Compound & Symmetry & System & Functional & Remark & Result & measured \\
\hline
TiSi & No. 65 & - & DFT (PBE) & - & density of states within about 0.2 eV of the Fermi energy 0.566 states/eV per atom & - \\
TaWN2 & P3m1 & - & r2SCAN+rVV10 & - & density of states within about 0.2 eV of the Fermi energy 0.583 states/eV per atom & - \\
FeNiO$_3$ & No. 148 & +1% biaxial strain in the (10-10) plane & DFT (PBE) & - & density of states within about 0.2 eV of the Fermi energy 0.632 states/eV per atom; largest local magnetic moment (spin contribution) 1.325 Bohr magnetons; strain energy 1.727 meV per atom; mean in-plane normal stress in the tension-positive convention 3.212 GPa & - \\
YNi$_2$B$_2$C & No. 139 & - & DFT (PBEsol) & - & density of states within about 0.2 eV of the Fermi energy 0.454 states/eV per atom; orientationally averaged unscreened plasma frequency 4.591 eV; Drude ħω_p (ab-plane component) 4.830 eV; Drude plasma energy ħω_p along the c axis 4.073 eV; orientation-averaged ρλ product 10.33 10⁻¹⁶ Ω m²; basal-plane ρλ 9.364 10⁻¹⁶ Ω m² & plasma energy 4.25 eV (reflectance and EELS) \\
HfW$_2$O$_6$ & No. 5 & on the lattice of HfTi2O6 & DFT (PBEsol) & - & density of states within about 0.2 eV of the Fermi energy 0.484 states/eV per atom & - \\
VS$_2$ & - & sheet & DFT (PBEsol) & - & density of states within about 0.2 eV of the Fermi energy 0.434 states/eV per atom; spin polarisation near the Fermi level -11.05 %; largest local magnetic moment (spin contribution) 0.994 Bohr magnetons & - \\
Fe$_4$Co$_3$Ni & No. 123 & - & r2SCAN+rVV10 & - & density of states within about 0.2 eV of the Fermi energy 0.723 states/eV per atom; spin polarisation near the Fermi level -63.51 %; largest local magnetic moment (spin contribution) 3.112 Bohr magnetons & - \\
Sn$_4$C$_3$Ge & No. 160 & - & r2SCAN+rVV10 & - & density of states within about 0.2 eV of the Fermi energy 0.140 states/eV per atom & - \\
Ti$_4$CdSnC$_2$ & No. 187 & -1.2% biaxial strain in the (0001) plane & DFT-LDA & - & density of states within about 0.2 eV of the Fermi energy 0.409 states/eV per atom; strain energy 5.529 meV per atom; mean in-plane normal stress in the tension-positive convention -4.471 GPa & - \\
PdPt3SiGe3 & Pm & -1.6% biaxial strain in the (010) plane & r2SCAN meta-GGA & - & density of states within about 0.2 eV of the Fermi energy 0.220 states/eV per atom & - \\
Pb$_3$GeSn$_2$ & No. 44 & - & DFT (PBEsol) & - & density of states within about 0.2 eV of the Fermi energy 0.194 states/eV per atom & - \\
ordered W$_{0.5}$Mo$_{0.5}$N & No. 156 & -3% biaxial strain in the (10-10) plane & r2SCAN meta-GGA & doubtful: the average over energy may be far from the value at the Fermi level itself, and can even change the other way & density of states within about 0.2 eV of the Fermi energy 0.619 states/eV per atom & - \\